Simulation summary

- Y₇InO₁₂ (space group #6): PBEsol cell volume per atom 12.5 A^3/atom
- Sc₄P₃Se (space group #221): optB88-vdW cell volume per atom 19.1 A^3/atom
- L12 Pt₃Pb: r2SCAN cell volume per atom 17.1 A^3/atom [experiment: volume = 16.71 Å³/atom (diffraction)]
- BaPbI (space group #166), uniaxial [11-20] strain of +3%: rev-vdW-DF2 cell volume per atom 45.7 A^3/atom
- YInGe₂O₇ (space group #5): PBEsol cell volume per atom 13.4 A^3/atom
- Sc₂NS (space group #166): MACE-MPA-0 (machine-learned potential) cell volume per atom 14.3 A^3/atom
- MgSnZn₂Te₄ (space group #82): LDA cell volume per atom 31.6 A^3/atom
- EuAgSeF (space group #129), uniaxial [110] strain of +3%: PBEsol cell volume per atom 19.0 A^3/atom [experiment: unstrained EuAgSeF (P4/nmm): volume = 19.89 Å³/atom (293 K, diffraction)]